Computed values

VS2, sheet, +1.6% biaxial strain in its plane
functional: SevenNet-l3i5 (machine-learned potential)
energy relative to the unstrained structure: 4.036 meV/atom
mean in-plane stress (σ_xx + σ_yy)/2 (negative in compression): 1.324 N/m

AgBS2 (Pmc21)
functional: rSCAN
density of states N(E) averaged over approximately E_F ± 0.4 eV: 0.116 states/eV per atom

AuCu3-type ThSn3 (Pm-3m)
functional: GGA-PBEsol
E_form: -0.5 eV atom⁻¹

AlN (P63/mmc)
functional: revTPSS
conduction-band effective mass: 0.43 m0

Ge2SiN4 (Cc, monoclinic), (001) biaxial strain, ε = -1.5%
functional: PET-OMAD-S (machine-learned potential)
cell volume per atom: 10 A^3/atom

Co3Ni4Cu3 (P3m1, trigonal)
functional: AM05
net magnetic moment μ: 0.7 μB per atom

MgZn2S3 (Imm2, orthorhombic)
functional: GGA-PBE
theoretical min. direct gap: 2.561 eV

InLiO (P4/mmm, tetragonal), at p = 7.5 GPa
functional: GGA-PBEsol
density of states N(E) averaged over approximately E_F ± 0.2 eV: 0.134 states/eV per atom

Y2RhZn (P4/mmm, tetragonal), (001) biaxial strain, ε = +3%
functional: GGA-PBEsol
remark: doubtful
density of states N(E) averaged over approximately E_F ± 0.2 eV: 0.711 states/eV per atom
average Fermi velocity: 4.648 10⁵ m/s
energy relative to the unstrained structure: 14.05 meV/atom

ZrNbC2 (R-3m, rhombohedral)
functional: GGA-PBEsol
electronic DOS g(E_F): 0.324 states/eV per atom
average Fermi velocity: 6.834 10⁵ m/s

NaIF2 (R-3m, rhombohedral)
functional: GGA-PBEsol
remark: doubtful
directionally averaged hole effective mass (harmonic mean): 3.133 m0

Ba2ScNbO6 (P4/mmm, tetragonal)
functional: r2SCAN meta-GGA
cell volume per atom: 14 A^3/atom

Sr2TiGeO6 (Fm-3m, cubic)
functional: MACE-MPA-0 (machine-learned potential)
remark: without LO-TO splitting
ω_max(Γ): 765 cm^-1

MoAg (Cmmm, orthorhombic), shear strain of +1.5% between the [010] and [100] directions
functional: GGA-PBEsol
remark: without LO-TO splitting
ω_max(Γ): 211 cm^-1

Nb3N5 (Cmcm, orthorhombic), uniaxial [100] strain of +2.4%
functional: GGA-PBE
directionally averaged hole effective mass (harmonic mean): 0.617 m0
energy relative to the unstrained structure: 4.892 meV/atom
σ (uniaxial, tension positive): 5.218 GPa

rock salt PbTe (Fm-3m, cubic)
functional: GGA-PBE
theoretical min. direct gap: 0.712 eV
expt.: smallest direct gap = 0.32 eV (rocksalt, 300 K)

elpasolite Na2LiAlH6, uniaxial [110] strain of -1%
functional: GGA-PBEsol
minimum optical phonon frequency ω_min at the Γ point (imaginary modes negative): -304.8 cm^-1
mean electronic dielectric constant ε_∞: 3.771
orientationally averaged refractive index in the long-wavelength limit: 1.942

KNa3Cr2F12 (P-4m2, tetragonal)
functional: r2SCAN meta-GGA
theoretical band gap on the k-point mesh, which may exceed the true gap (0 if below 0.1 eV): 0.51 eV

RbPb2I5 (I4/mcm, tetragonal), +2.25% biaxial (110) strain at constant perpendicular cell length
functional: PBE+D3(BJ)
energy relative to the unstrained structure: 4.240 meV/atom
mean in-plane normal stress in the tension-positive convention: 0.755 GPa

NbVN2 (Ama2, orthorhombic)
functional: MACE-MPA-0 (machine-learned potential)
E_form: -1.0 eV atom⁻¹

A15 Nb3Pt (Pm-3n)
functional: GGA-PBEsol
minimum optical phonon frequency ω_min at the Γ point (imaginary modes negative): 68.67 cm^-1

Au4PbSiP2Sb2 (Amm2, orthorhombic)
functional: rSCAN
density of states N(E) averaged over approximately E_F ± 0.2 eV: 0.316 states/eV per atom

RbLaF4 (R-3m)
functional: MACE-MPA-0+D3(BJ) (machine-learned potential)
cell volume per atom: 19 A^3/atom
expt.: RbLaF4 (Pnma): volume = 16.84 Å³/atom (295 K, diffraction)

YInN2 (P4/nmm, tetragonal)
functional: GGA-PBE
cell volume per atom: 14 A^3/atom